DFT results

The (0001) surface of Ti3Pb (P6_3/mmc) (9.4 Å slab) was studied in PBE, where its D(E) averaged from about 0.2 eV below to about 0.2 eV above E_F equals 1.512 states/eV per atom. Within LDA, the (0001) surface of rhombohedral antimony (R-3m) (11.0 Å slab) is found to have an electron work function of 4.66 eV. Measurements on Sb (rhombohedral, R-3m) find a work function of 4.6 eV. Within PBE, the (110) surface of cubic BaCl2 (Fm-3m) (7.7 Å film) is found to have a γ_surf of 0.26 J/m2. Within PBE, the (010) surface of ordered Hf0.5Zr0.5O2 (Pmmn) (3.6 Å slab) is found to have a γ_surf of 0.81 J/m2. A neutral arsenic monovacancy (6-fold site) in SnK5As3 (P2_1/c) (36-atom supercell) was studied in HSE06 (remark: doubtful), where its computed width of the largest electronic gap close to E_F equals 0.500 eV. Within PBE, the (001) surface of rock-salt TiN (Fm-3m) (10.5 Å film) is found to have a D(E) averaged from about 0.2 eV below to about 0.2 eV above E_F of 0.415 states/eV per atom. Within LDA, GaIn2AlP4 (Pm) is found to have a computed E_gap of 0.97 eV. In experiments on Al0.25Ga0.25In0.5P (alloy, F-43m), the band gap is 2.25 eV (disordered alloy, at direct-indirect crossover composition). Within r2SCAN+rVV10, germanium incorporated on the antimony sublattice in sodium orthoantimonate (P-43n) (1 of 4 replaced) (remark: doubtful: it includes the strain energy of another functional's geometry) is found to have a ΔE_sub of 0.99 eV. Silver incorporated on the chromium sublattice in a sheet of chromium silicon telluride (1 of 6 replaced) was studied in HSEsol, where its conduction band minimum below the vacuum level equals 5.02 eV. Within PBEsol, the (10-10) surface of SnKAs (P6_3mc) (7.1 Å slab) is found to have a γ_surf of 0.55 J/m2. Within RPBE, a 2D slab of chromium trichloride is found to have a magnetic moment per atom of 0.75 μ_B/atom. β-digallium triselenide (Cc) was studied in PBEsol, where its unit-cell parameter a equals 6.663 angstrom, its lattice constant b equals 11.66 angstrom, its cell length c equals 6.654 angstrom, its theoretical density equals 5.111 g/cm^3, its mean NN distance equals 2.400 angstrom and its conventional-cell β equals 108.9 °. In the lab, it shows a = 6.66 Å (diffraction structure determination, on the paper's own axes).